DFT results

Pb2SeTe in P3m1 / WC / calculated smallest direct gap: 0.798 eV; vs observed: PbSe0.5Te0.5 (alloy, Fm-3m): band gap = 0.3 eV (300 K, optical gap)
LaScY2O6 in R3, on the lattice of LaScBi2O6 / revPBE / calculated smallest direct gap: 4.087 eV
alpha-magnesium sulfate / WC / calculated smallest direct gap: 5.965 eV
PbHfO₂S in P4/mmm, No. 123 / HSE06@PBE / calculated smallest direct gap: 2.014 eV
RbAlO2 in Fd-3m / PBE+D3 / calculated smallest direct gap: 3.428 eV
CdMgSSe in P3m1, No. 156 / PBE0 / calculated smallest direct gap: 3.135 eV
MgCdZn2S4 in Pm / GLLB-SC / calculated smallest direct gap: 3.346 eV
Cd₃SSeTe in Cm, No. 8 / HSE06 / calculated smallest direct gap: 0.835 eV
TaSbO₅ in Amm2, No. 38, uniaxial strain ε = -2.4% along [010] / PBE / calculated smallest direct gap: 1.723 eV
AlB₃N₄ in P-4m2, No. 115, biaxially strained by +3% in the (110) plane, cell otherwise fixed / PBE0@PBE / calculated smallest direct gap: 5.511 eV
MoSTe in R3m, No. 160, (0001) in-plane biaxial strain of +1.2% / HSEsol / calculated smallest direct gap: 1.846 eV
cubic SrF2 in Fm-3m / TASK / calculated smallest direct gap: 10.30 eV
cubic perovskite strontium titanate / LDA / calculated smallest direct gap: 2.133 eV; vs observed: smallest direct gap = 3.75 eV (cubic perovskite)
BaSnO3 in Imma, -0.8% uniaxial strain along [001] / HSE06@PBE / calculated smallest direct gap: 2.601 eV; vs observed: unstrained BaSnO3 (cubic perovskite, Pm-3m): smallest direct gap = 3.57 eV (single crystal, 300 K, STEM-EELS)
SnSi₅ in P2₁/m, No. 11, (001) in-plane biaxial strain of -2% / HSE03 / calculated smallest direct gap: 0.355 eV
rhombohedral perovskite BiAlO₃, uniaxial strain ε = -2.4% along [0001] / HSEsol / calculated smallest direct gap: 3.980 eV